First-principles data

formula & symmetry & system & method & remark & result & experiment \\
\hline
ScInAlN3 & P3m1 & - & PBEsol & doubtful & hole effective mass (harmonic mean over directions) 0.701 m₀ & - \\
B3 zinc monoxide & - & +2% biaxial strain in the (001) plane & r2SCAN & - & hole effective mass (harmonic mean over directions) 0.480 m₀; ΔE vs. the undeformed cell 2.880 meV atom⁻¹; mean in-plane stress σ∥ (positive = tensile) 1.798 GPa & unstrained ZnO (wurtzite, P63mc): hole mass = 0.59 m_e \\
cubic diamond (carbon) & - & +1% biaxial strain in the (001) plane & LDA & - & hole effective mass (harmonic mean over directions) 0.338 m₀; ΔE vs. the undeformed cell 3.895 meV atom⁻¹; mean in-plane stress σ∥ (positive = tensile) 11.66 GPa & C (diamond, Fd-3m): hole mass = 1.1 m_e (single crystal, 1e+16 carriers per cm³, 300 K, type IIb, p-type, optical) \\
CuAu-ordered GaAlAs2 & P-4m2, #115 & -0.8% uniaxial strain along [001] & PBE & - & hole effective mass (harmonic mean over directions) 0.162 m₀ & - \\
BeZnS2 & P3m1, #156 & - & MS2 & - & hole effective mass (harmonic mean over directions) 0.577 m₀ & - \\
zinc-blende aluminium arsenide & F-43m, #216 & -1% uniaxial strain along [111] & TASK & - & hole effective mass (harmonic mean over directions) 0.301 m₀ & - \\
wurtzite beryllium telluride & P6_3mc, #186 & - & PBEsol & - & hole effective mass (harmonic mean over directions) 0.347 m₀ & - \\
NaNGeO & R3m, #160 & - & r2SCAN & - & hole effective mass (harmonic mean over directions) 1.373 m₀ & - \\
wurtzite zinc monosulfide & - & at 10 GPa & LDA & - & hole effective mass (harmonic mean over directions) 0.451 m₀ & ZnS (P63mc) at ambient pressure: hole mass = 0.49 m_e (in the basal plane, top) \\
Sc2GaN3 & Immm, #71 & - & PBE & - & hole effective mass (harmonic mean over directions) 0.438 m₀ & - \\
rock-salt CaSe & Fm-3m & +2.25% uniaxial strain along [001] & optB88-vdW & - & hole effective mass (harmonic mean over directions) 0.400 m₀; ΔE vs. the undeformed cell 4.135 meV atom⁻¹; stress along the uniaxial loading direction (positive for tension) 2.170 GPa & - \\
antifluorite dilithium sulfide & - & - & PBE & - & hole effective mass (harmonic mean over directions) 0.722 m₀ & - \\